With PET-OMat-S (machine-learned potential), we obtain for Ga4S3Se2Te (space group P1) a transverse speed of sound in a polycrystal of 2.062 km/s and an elastic Debye temperature of 229.6 K.

With PET-OMAD-S (machine-learned potential), we obtain for AuMg3Pt2 (space group P4/mmm) (+0.75% biaxial strain in the (110) plane) a lowest optical phonon at the zone centre (negative if imaginary) of 57.46 cm⁻¹.

Calculations on V2AuCu (space group P4mm) with rev-vdW-DF2 yield a volume of 14.1 Å³/atom.

With optB88-vdW, we obtain for Hf3ScCo2 (space group Fmm2) a density of states within about 0.4 eV of the Fermi level of 1.074 states/eV per atom.

With GGA-PBEsol, we obtain for Zr3TiSe8 (space group Cm) a mean distance from Zr to its 7 nearest neighbours of 2.738 Å and a mean distance from Ti to its 7 nearest neighbours of 2.659 Å.

Calculations on Be3SeTe3Zn (space group Pm) (+2% biaxial strain in the (100) plane) with GFN1-xTB (tight binding) (remark: without LO-TO splitting) yield a top optical phonon of 644 cm-1.

Calculations on KRbLaYTe4 (space group P2/m) (+1.6% biaxial strain in the (001) plane, other dimensions held) with SOGGA yield a lowest optical phonon at the zone centre (negative if imaginary) of 44.78 cm⁻¹.

Calculations on BeCu2I4 (space group I-42m) with GFN1-xTB (tight binding) yield a hole mass (harmonic mean over directions) of 0.878 m_e, a shear modulus (Hill average) of 14.29 GPa, a Young's modulus (Hill average) of 36.29 GPa, an elastic constant C11 of 36.03 GPa and an elastic constant C12 of 17.21 GPa.

Calculations on Li6S2Se (space group I4/mmm) with optB88-vdW yield a theoretical smallest direct gap of 3.664 eV.

Calculations on Hf2PTi2 (space group P-3m1) with LAK yield a volume of 19.9 Å³/atom.

Calculations on GeBi2Te4 (space group R-3m) with revTPSS yield a theoretical band gap of 0.70 eV. As measured, GeBi2Te4 (R-3m) has a band gap of 0.2 eV.

Calculations on Ca3GeO8Sr3 (space group C2/m) (-1.5% biaxial strain in the (001) plane) with r2SCAN+D3(BJ) yield a volume of 14.9 Å³/atom.